{"formula": "GeCN2", "sg": "R-3m", "xc": "r2SCAN+D4, averaged at 300 K", "mean hole effective mass mh* [m_e]": 0.37}
{"formula": "orthorhombic Pd2Ga", "sg": "Pnma, no. 62", "xc": "a learned potential, quasi-harmonic to first order, on a structure that the potential relaxed and DFT didn't", "average linear thermal expansion coefficient at 300 K (machine-learning potential) [ppm/K]": 11.7, "average coefficient of linear thermal expansion between 300 and 1000 K from a machine-learned interatomic potential [ppm/K]": 12.1, "MLIP-predicted mode-averaged Gruneisen parameter at T = 300 K": 2.18, "(∂P/∂T)_V at 300 K from a machine-learned interatomic potential [MPa/K]": 6.02, "linear thermal expansion coefficient along the a axis at 300 K from a machine-learning potential [ppm/K]": 10.1, "coefficient of thermal expansion in the b direction at 300 K calculated with a machine learning interatomic potential [ppm/K]": 12.6}
{"formula": "antiperovskite Li3HSe", "xc": "G0W0 from r2SCAN", "computed smallest vertical QP gap minus fundamental QP gap (G₀W₀ without e–h interaction) [eV]": 0.56}
{"formula": "CsAsF4", "sg": "Cc", "lab value": "CsAsF4 (P21): volume 21.10 Å³/atom (diffraction)", "xc": "r²SCAN", "atomic volume [Å³ per atom]": 20.0}
{"formula": "Cs3AgAuI5", "sg": "Pnma", "xc": "r2SCAN+rVV10", "formation energy [eV/atom]": -1.12}
{"formula": "YAlO3", "sg": "Pnma", "lab value": "density 5.35 g/cm³ (orthorhombic, single crystal, undoped)", "xc": "r²SCAN", "ρ [g/cc]": 5.35, "energy relative to competing phases [meV atom⁻¹]": -2, "cohesive energy (E_coh) [eV/atom]": 6.89}
{"formula": "rhombohedral CsPbF3", "xc": "HSE06", "computed Eg^dir [eV]": 4.48}
{"formula": "cubic LiMgAu2", "sg": "Fm-3m, no. 225", "xc": "r²SCAN", "width of the spectral range with hyperbolic behavior [eV]": 0.00, "chroma C*": 1, "lightness in CIE L*a*b* colour space": 94, "a* value": -1, "b*": 0.00, "smallest principal plasma frequency ħω_p [eV]": 8.37}
{"formula": "TlIn2Cl3", "sg": "C2/m", "xc": "vdW-DF-cx", "ρ [g/cc]": 5.24}
{"formula": "monoclinic AcBiSb2O8", "sg": "C2, no. 5", "xc": "r²SCAN", "atomic volume [Å³ per atom]": 14.2}
{"formula": "RaAu", "sg": "Fm-3m", "xc": "r²SCAN", "net magnetic moment μ [μB per atom]": 0.00}
{"formula": "Li2CeNi2As2", "sg": "R-3m", "xc": "the learned potential PET-OMATPES, at its own relaxed structure and not DFT's", "volume after relaxation with a machine learning potential [Å³ per atom]": 16.24, "formation energy from a machine learning potential at its own optimized geometries [eV/atom]": -0.833, "MLIP energy above competing phases (MLIP-relaxed structures) [meV atom⁻¹]": 45}